Task: estimate the r²SCAN result for PdIr3Mg2Si4 (P-4m2, tetragonal).
Answer: g(E_F) 0.34 per eV per atom

Measurements on SrAuBi (P63/mmc) find a volume of 28.80 Å³/atom (diffraction).
Q: What does r²SCAN+rVV10 give for SrAuBi (P63mc)?
A: The volume is 29 Å3/atom.

Task: estimate the r²SCAN result for PtAuIn2 (P-3m1).
Answer: shear elastic modulus 22.7 GPa, elastic modulus 63.5 GPa, Poisson ratio 0.40, crystallographic density D_x 12.1 g/cm3, bulk modulus B 101 GPa and universal anisotropy index A^U 5.6

Task: estimate the r²SCAN result for Ir2CuTe4 (Fd-3m, cubic).
Answer: volume-specific absorption cross-section σ_abs/V of a small sphere in H₂O (400–700 nm) 11 μm²/μm³ and volume-specific absorption cross-section σ_abs/V of a small sphere in H₂O (700–1350 nm) 5.7 μm²/μm³

Task: estimate the r²SCAN+U+rVV10 result for VLiRbCl6 (P312, trigonal).
Answer: calculated energy band gap 1.1 eV

Task: estimate the HSE06 result for Cu2ZrTeSeS (C2/m).
Answer: calculated energy band gap 0.6 eV

Task: estimate the r²SCAN result for Ga3Rh4Mg (R-3m, rhombohedral).
Answer: mean imaginary part of the interband dielectric function from 800 to 2500 nm 19

Q: What does r²SCAN give for AuNaSe2 (P2_1/c, monoclinic)?
A: The energy separation ΔE to the next valence band is 0.00 eV.